First-principles data

1. trigonal Pb2TeSe6 [P-31m]: HSE06+D3(BJ) average DOS within approximately ±0.2 eV of the Fermi level 0.432 states/eV per atom
2. tetragonal Ta2TiNb12 [I4/m], -1.5% uniaxial strain along [001]: DFT (PBEsol) V/N 17.4 Å³/atom
3. trigonal RbCrSe2O8 [P-3], spins parallel: r2SCAN meta-GGA magnetic moment 0.25 μ_B/atom
4. tetragonal Ga2S3 (gallium(III) sulfide) [I4_1md], -1% uniaxial strain along [001]: PET-OMat-S+D3(BJ) (machine-learned potential) V/N 23.8 Å³/atom; vs measured: unstrained Ga2S3 (Cc): volume = 21.34 Å³/atom (294 K, diffraction)
5. orthorhombic Ir2NiCuAl4 [Amm2]: r²SCAN+rVV10 V/N 12.9 Å³/atom
6. tetragonal ZnScBi [P4/nmm]: r2SCAN meta-GGA mass density 7.484 g/cm³, average distance from each atom to its closest neighbor 2.854 Å, lattice parameter a 4.607 Å, c-axis length 6.676 Å, avg. NN distance at the Zn site (9 neighbors) 3.074 Å
7. Cu3Au-type NbIr3: optB88-vdW incompressibility 314 GPa
8. hexagonal WRh3 [P6_3/mmc]: r²SCAN+rVV10 average DOS within approximately ±0.2 eV of the Fermi level 0.723 states/eV per atom
9. tetragonal Ba2Pb4HfO8 [I4/mmm], at 3 GPa: N12-SX calculated VBM–CBM gap 1.86 eV
10. orthorhombic Sr4Pd8Bi3Sb [Fmm2], +3% biaxial strain in the (010) plane: PET-OMAD-S (machine-learned potential) energy relative to the unstrained structure 12.56 meV atom⁻¹, mean biaxial stress (tension positive) 2.776 GPa
11. trigonal Sr6IrO [P-31m], -0.8% uniaxial strain along [0001]: vdW-DF3-opt2 average DOS within approximately ±0.2 eV of the Fermi level 0.662 states/eV per atom
12. cubic VSi2 (vanadium disilicide) [Fm-3m]: DFT (PBEsol) V/N 15.4 Å³/atom; vs measured: VSi2 (P6422): volume = 12.82 Å³/atom (diffraction)